DFT results

- anatase-type tin dioxide: HSE06+BSE refractive index at 589 nm with excitons 2.023; vs experiment: SnO2 (tetragonal, P42/mnm): refractive index 1.996 (at 589 nm)
- Zn3BeSe4 [P-43m], -3% uniaxial strain along [001]: HSE06+BSE refractive index at 589 nm with excitons 2.839
- rhombohedral lanthanum gallate, at 4.5 GPa: HSE06+BSE refractive index at 589 nm with excitons 2.169
- PZO [R-3c]: HSE06+BSE refractive index at 589 nm with excitons 2.640; vs experiment: PbZrO3 (Pbam): refractive index 2.2 (at 589 nm, greatest principal value)
- zinc metagermanate ilmenite, +2.25% shear strain between [0001] and [1-100]: HSE06+BSE refractive index at 589 nm with excitons 1.990
- HfInAlMgO6 [R3]: HSE06+BSE refractive index at 589 nm with excitons 1.968
- ordered Mg0.4Cd0.4Zn0.2Se [P1], on the lattice of Mg2Cd2ZnS5: HSE06+BSE refractive index at 589 nm with excitons 2.705
- gamma-silicon nitride [Fd-3m], +1.6% uniaxial strain along [110], other dimensions held: HSE06+BSE refractive index at 589 nm with excitons 2.276; vs experiment: unstrained Si3N4 (phase not stated): refractive index 2 (at 500 nm)
- Sr4CaO5 [I4/m]: HSE06+BSE refractive index at 589 nm with excitons 1.953
- monoclinic hafnia [P2_1/c]: HSE06+BSE refractive index at 589 nm with excitons 2.221; vs experiment: HfO2 (monoclinic, P21/c): refractive index 1.88 (film, at 630 nm, sputtered 120 min, 410 nm thick, spectrophotometry)
- La2MgSiO6 [R-3]: G0W0+BSE refractive index at 589 nm with excitons 2.091
- ordered Mg0.5Cd0.5TlF3 [P4/mmm], at 3 GPa: HSE06+BSE refractive index at 589 nm with excitons 1.937
- gadolinium scandate [P6_3/mmc]: HSE06+BSE refractive index at 589 nm with excitons 2.002; vs experiment: GdScO3 (Pnma): refractive index 2.17 (film, ellipsometry at 400 nm)
- HfYNO2 [I2_12_12_1]: HSE06+BSE refractive index at 589 nm with excitons 2.395
- zinc cyanamide [R-3m], +1% uniaxial strain along [1-100]: HSE06+BSE refractive index at 589 nm with excitons 2.225
- AlInZn3S6 [R3]: G0W0+BSE refractive index at 589 nm with excitons 2.397
- thortveitite-type indium disilicate: HSE06+BSE refractive index at 589 nm with excitons 1.860
- TaYMgSrO6 [F-43m], on the lattice of BaMgYTaO6: HSE06+BSE refractive index at 589 nm with excitons 2.266
- MgSi2O5 [Cmcm], on the lattice of MgTi2O5: HSE06+BSE refractive index at 589 nm with excitons 1.885
- Y4AlIn3O12 [P-1]: G0W0+BSE refractive index at 589 nm with excitons 2.102
- ordered Ba0.5Ca0.5HfO3 [Fm-3m], on the lattice of BaSrHf2O6: HSE06+BSE refractive index at 589 nm with excitons 2.154
- barium magnesium tantalate [P-3m1]: HSE06+BSE refractive index at 589 nm with excitons 2.188
- Al4PbBaS8 [P422], +3% biaxial strain in the (100) plane: HSE06+BSE refractive index at 589 nm with excitons 2.595
- Sr2BaO3 [Immm], Immm order: HSE06+BSE refractive index at 589 nm with excitons 1.982